DFT (r2SCAN) run on Bi5Cu4Y2 in I4/mmm finished: cell volume per atom = 23.4 Å³ per atom
hybrid DFT (HSE06) run on Ga2InBSb4 in R3m finished: cell volume per atom = 27.5 Å³ per atom
DFT (PBEsol) run on FeLa2LiO6 in R-3 (remark: not the ground state) finished: cell volume per atom = 11.0 Å³ per atom
EAM (force field) run on Cu4NiPt5 in P4/mmm finished: cell volume per atom = 12.8 Å³ per atom
rev-vdW-DF2 run on HgMnBr6 in C2/m finished: cell volume per atom = 28.2 Å³ per atom
rigid-ion Morse (force field) run on TiGeO4 in Cmmm finished: cell volume per atom = 9.9 Å³ per atom
DFT (r2SCAN) run on tetragonal MoB finished: cell volume per atom = 10.3 Å³ per atom; vs expt.: volume 10.23 Å³/atom (diffraction)
vdW-DF2 run on RhIr2S8 in P-1 finished: cell volume per atom = 18.9 Å³ per atom